Computed values

1. YHBrI (P63mc), at 3 GPa: MACE-MPA-0+D3(BJ) (machine-learned potential) (remark: without LO-TO splitting) highest optical phonon frequency at Γ 1038 cm-1
2. SrHfAu2 (P4/mmm): LDA (remark: without LO-TO splitting) highest optical phonon frequency at Γ 149 cm-1
3. CaCd2Zn2Te5 (Imm2): r2SCAN ρ_calc 5.045 g cm⁻³, ⟨dNN⟩ 2.762 angstrom, lattice constant a 4.523 angstrom, lattice constant b 4.535 angstrom, c 33.18 angstrom, ⟨dNN⟩ (Ca site, 4-fold coordination) 3.031 angstrom
4. FeIn2Si (P63/mmc): HSE06 (remark: doubtful: it relaxed to a cell whose proportions differ from the given one's by over 8%; without LO-TO splitting) highest optical phonon frequency at Γ 303 cm-1
5. Ca2GeO4 (Fddd): rigid-ion Morse (force field) Hill-averaged shear modulus GH 37.18 GPa, polycrystalline Young's modulus (Hill) 98.24 GPa, Poisson's ratio (Hill) 0.321, longitudinal acoustic velocity (polycrystalline average) 6.267 km s⁻¹, transverse elastic wave velocity in the polycrystal 3.218 km s⁻¹, Debye temperature from elastic constants 441.8 K
6. SbGa3Se4Te2 (Cm): LDA V/N 27.5 Å3/atom
7. AgBiO2 (C2/m): r2SCAN lowest optical phonon frequency at Γ (imaginary shown as negative) 47.95 cm-1, average high-frequency dielectric constant 5.552, directionally averaged long-wavelength refractive index 2.356
8. In4BiSb3 (I4mm): r2SCAN (remark: doubtful: it relaxed to a cell whose proportions differ from the given one's by over 8%) V/N 30.5 Å3/atom
9. Ti4InSiN2 (P-6m2): PBEsol ΔHf -1.29 eV atom⁻¹
10. Sc4As3N (Pm-3m): PET-OMAD-S (machine-learned potential) V/N 17.9 Å3/atom
11. rutile SnO2 (P42/mnm), +2.4% uniaxial strain along [100]: PBEsol (remark: without LO-TO splitting) highest optical phonon frequency at Γ 724 cm-1 [experiment: unstrained SnO2 (P42/mnm): highest zone-centre phonon = 781 cm⁻¹ (Raman)]
12. Ba6Se3TeS2 (C2/m), (001) in-plane biaxial strain of -2%: PBEsol strain-induced change in total energy 7.418 meV atom⁻¹, mean in-plane normal stress in the tension-positive convention -1.745 GPa
13. Au3SF2 (Immm), uniaxial [100] strain of +0.8%: vdW-DF2 density of states within about 0.2 eV of the Fermi energy 0.287 states/eV per atom, strain-induced change in total energy 0.188 meV atom⁻¹, uniaxial tensile stress (negative in compression) 0.310 GPa
14. BaAu2SnS2Se2 (C2): PBEsol (remark: without LO-TO splitting) highest optical phonon frequency at Γ 319 cm-1
15. Sc2Au2CdCu (I4/mmm): PET-MAD-S 1.6 (machine-learned potential) Hill-averaged shear modulus GH 35.86 GPa, polycrystalline Young's modulus (Hill) 96.14 GPa, c11 181.8 GPa, c12 39.16 GPa, c13 72.33 GPa, c33 176.7 GPa
16. Hf3N4 (R-3m): r2SCAN ΔHf -1.90 eV atom⁻¹
17. TaW3 (Immm), (001) in-plane biaxial strain of +2%: EAM (force field) (remark: without LO-TO splitting) highest optical phonon frequency at Γ 218 cm-1
18. β-MoGe2: PBEsol V/N 14.9 Å3/atom [experiment: MoGe2 (Pnma): volume = 15.65 Å³/atom (diffraction)]
19. CaO, (111) in-plane biaxial strain of -2%: HSE06+BSE refractive index at 589 nm including excitonic effects 2.060 [experiment: unstrained CaO (cubic, Fm-3m): refractive index = 1.838 (at 589 nm, 298 K)]
20. antifluorite K2O: r2SCAN calculated band gap 2.24 eV
21. SrNiGa3 (I4mm): LDA calculated band gap 0.00 eV
22. W2Ag (Fmmm): LDA ΔHf 0.40 eV atom⁻¹
23. Lu2Ru3Pt (R-3m): r2SCAN lowest optical phonon frequency at Γ (imaginary shown as negative) 81.20 cm-1
24. MnZn3Se4 (P-43m): LDA magnetic moment per atom 0.62 μB per atom
25. Mg2Hg4Se5S (Cm), (100) in-plane biaxial strain of +1.5%: r2SCAN strain-induced change in total energy 2.656 meV atom⁻¹, mean in-plane normal stress in the tension-positive convention 1.028 GPa
26. Mg4VO5 (I4/m): r2SCAN (remark: not the ground state) calculated band gap 1.51 eV
27. SnFBr (C2/m), under 4 GPa pressure: rVV10 c 7.426 angstrom, ρ_calc 5.864 g cm⁻³
28. CdHgSTe (Cm): PET-OMAD-S (machine-learned potential) lowest optical phonon frequency at Γ (imaginary shown as negative) 19.20 cm-1
29. CsRbAu2O4 (Amm2): PBEsol V/N 23.0 Å3/atom
30. BaZrV2O8 (P-3m1): r2SCAN V/N 16.7 Å3/atom
31. HfTa2 (P-6m2): SCAN V/N 18.8 Å3/atom
32. Ag2AlBSe4 (I-4): PBEsol c44 14.90 GPa, Poisson's ratio (Hill) 0.386, longitudinal acoustic velocity (polycrystalline average) 4.148 km s⁻¹, transverse elastic wave velocity in the polycrystal 1.785 km s⁻¹, Debye temperature from elastic constants 216.7 K